DFT results

| compound | space group | system | functional | theoretical maximum bandgap in the neighbourhood of the Fermi energy [eV] | theoretical gap between the highest occupied and lowest unoccupied levels [eV] | measured |
|---|---|---|---|---|---|---|
| cesium hexaiodostannate(IV) double perovskite | - | neutral interstitial neon (Ne$_{i}$), supercell of 36 atoms | hybrid DFT (HSE06) | 2.190 | 1.083 | - |
| InGa3P4 | R3m | - | DFT-PBE | 1.125 | 1.125 | - |
| hexagonal W$_3$MoS$_8$ | #187 | - | DFT (LDA) | 0.833 | 0.833 | Mo0.25W0.75S2 (alloy, P63/mmc): optical gap 1.9 eV (1 layer, reflectance contrast at room temperature) |
| rhombohedral ScGaZnO$_4$ | #160 | substitutional lead on the scandium site (Pb$_{Sc}$), site fraction 1/4 | hybrid DFT (HSE06) | 1.221 | 0.000 | - |